Within PBEsol, C49-titanium disilicide (under uniaxial strain of -0.75% in the [010] direction) is found to have a lattice parameter a of 3.523 angstrom, a b of 13.25 angstrom, a lattice parameter c of 3.559 angstrom, a ρ_calc of 4.160 g/cm3, an average nearest-neighbor distance ⟨dNN⟩ of 2.487 angstrom and a shortest center-to-vertex distance in the Si coordination polyhedron of 2.393 angstrom. In experiments on TiSi2 (Cmcm), a = 3.55, b = 13.49, c = 3.55 Å (film, X-ray diffraction, on the paper's own axes). In experiments on unstrained TiSi2 (C49, Cmcm), the density is 3.9 g/cm³.

Within PBE, tetragonal tantalum niobium nitride Ta3Nb4N7 in I4/mmm ((001) biaxial strain, ε = -3%) is found to have a lattice parameter a of 3.016 angstrom, a lattice parameter c of 32.26 angstrom, a ρ_calc of 11.46 g/cm3, an average nearest-neighbor distance ⟨dNN⟩ of 2.152 angstrom, a shortest center-to-vertex distance in the Nb coordination polyhedron of 2.153 angstrom and a maximum first-shell Nb–neighbour separation r_max of 2.472 angstrom.

Within PBE, Na2TaNbO6 in R3 (+1.5% biaxial strain in the (0001) plane) is found to have a lattice parameter a of 5.463 angstrom, a lattice parameter c of 15.79 angstrom, a ρ_calc of 5.076 g/cm3, an average nearest-neighbor distance ⟨dNN⟩ of 2.020 angstrom, a shortest center-to-vertex distance in the Na coordination polyhedron of 2.415 angstrom and a maximum first-shell Na–neighbour separation r_max of 2.546 angstrom.

trigonal ordered Cd0.5Zn0.5S in P3m1 (under uniaxial strain of +2% in the [11-20] direction) was studied in PBE, where its lattice parameter a equals 4.002 angstrom, its lattice parameter c equals 6.602 angstrom, its ρ_calc equals 4.327 g/cm3, its average nearest-neighbor distance ⟨dNN⟩ equals 2.411 angstrom, its shortest center-to-vertex distance in the Zn coordination polyhedron equals 2.352 angstrom and its maximum first-shell Zn–neighbour separation r_max equals 2.440 angstrom.

Within PBE+D3(BJ), hexagonal tungsten sulfoselenide in P-6m2 is found to have a lattice parameter a of 3.213 angstrom, a lattice parameter c of 24.92 angstrom, a ρ_calc of 8.791 g/cm3 and an average nearest-neighbor distance ⟨dNN⟩ of 2.462 angstrom.

Within PBE+U, monoclinic cadmium manganese oxide Cd2Mn3O8 in C2/m is found to have a lattice parameter a of 10.90 angstrom, a b of 5.926 angstrom, a lattice parameter c of 5.038 angstrom and a conventional unit-cell parameter β of 108.6 deg. In experiments on it, a = 10.8, b = 5.8, c = 4.93 Å (powder X-ray diffraction, on the paper's own axes).

trigonal indium gallium aluminum nitride InGaAlN3 in P3m1 was studied in PBE, where its lattice parameter a equals 3.294 angstrom, its lattice parameter c equals 8.146 angstrom, its ρ_calc equals 5.502 g/cm3 and its average nearest-neighbor distance ⟨dNN⟩ equals 1.958 angstrom.

Within PBEsol, InScN2 in P3m1 is found to have a lattice parameter a of 3.536 angstrom, a lattice parameter c of 5.461 angstrom, a ρ_calc of 5.274 g/cm3, an average nearest-neighbor distance ⟨dNN⟩ of 2.111 angstrom and a minimum In–neighbor distance d_min of 2.149 angstrom.

La2Pt3Pd3 in P-4m2 was studied in LDA, where its lattice parameter a equals 4.140 angstrom, its lattice parameter c equals 8.232 angstrom, its ρ_calc equals 13.91 g/cm3, its average nearest-neighbor distance ⟨dNN⟩ equals 2.917 angstrom, its shortest center-to-vertex distance in the Pt coordination polyhedron equals 2.916 angstrom and its maximum first-shell Pt–neighbour separation r_max equals 2.928 angstrom.

Within PBEsol, orthorhombic ordered Ta0.25Nb0.75N in Pmm2 is found to have a lattice parameter a of 2.953 angstrom, a b of 11.22 angstrom, a lattice parameter c of 5.116 angstrom, a ρ_calc of 10.10 g/cm3 and an average nearest-neighbor distance ⟨dNN⟩ of 2.190 angstrom.

Within PBEsol, monoclinic scandium indium gallium oxide ScInGa2O6 in Cm ((001) biaxial strain, ε = +2%) is found to have a lattice parameter a of 13.04 angstrom, a b of 3.282 angstrom, a lattice parameter c of 5.968 angstrom, a ρ_calc of 5.317 g/cm3, an average nearest-neighbor distance ⟨dNN⟩ of 1.931 angstrom and a shortest center-to-vertex distance in the O coordination polyhedron of 1.862 angstrom.

ScAlN2 in I41/amd was studied in PBEsol, where its lattice parameter a equals 4.349 angstrom, its lattice parameter c equals 8.360 angstrom, its ρ_calc equals 4.198 g/cm3, its average nearest-neighbor distance ⟨dNN⟩ equals 2.042 angstrom, its shortest center-to-vertex distance in the N coordination polyhedron equals 1.997 angstrom and its maximum first-shell N–neighbour separation r_max equals 2.183 angstrom.

Zr3O in P6322 was studied in PBEsol, where its lattice parameter a equals 5.587 angstrom, its lattice parameter c equals 5.159 angstrom, its ρ_calc equals 6.900 g/cm3, its average nearest-neighbor distance ⟨dNN⟩ equals 2.251 angstrom, its shortest center-to-vertex distance in the Zr coordination polyhedron equals 2.251 angstrom and its maximum first-shell Zr–neighbour separation r_max equals 2.251 angstrom. Experiment gives Zr3O (P6322) a = 5.617, c = 5.185 Å (powder, doped, neutron diffraction).

orthorhombic GeO6Si2 in C222 was studied in PBEsol, where its lattice parameter a equals 5.143 angstrom, its b equals 9.049 angstrom, its lattice parameter c equals 5.669 angstrom, its ρ_calc equals 2.830 g/cm3, its average nearest-neighbor distance ⟨dNN⟩ equals 1.630 angstrom and its shortest center-to-vertex distance in the Si coordination polyhedron equals 1.615 angstrom.

Within PBE, a two-dimensional (2D) nanosheet of BiSb5Te9 (uniaxial ΔL/L0 = +2% along the in-plane direction orthogonal to a shortest lattice vector) is found to have a lattice parameter a of 4.310 angstrom, a b of 22.99 angstrom, an average nearest-neighbor distance ⟨dNN⟩ of 3.059 angstrom, a vertical distance between the top and bottom atoms of 7.430 angstrom, a shortest center-to-vertex distance in the Sb coordination polyhedron of 3.011 angstrom and a maximum first-shell Sb–neighbour separation r_max of 3.243 angstrom.

Within PBEsol, orthorhombic Mn-Co-Ni compound MnCoNi2 in Pmmm (under uniaxial strain of +1% in the [001] direction) is found to have a lattice parameter a of 2.463 angstrom, a b of 3.485 angstrom, a lattice parameter c of 4.990 angstrom, a ρ_calc of 8.964 g/cm3, an average nearest-neighbor distance ⟨dNN⟩ of 2.450 angstrom and a shortest center-to-vertex distance in the Co coordination polyhedron of 2.458 angstrom.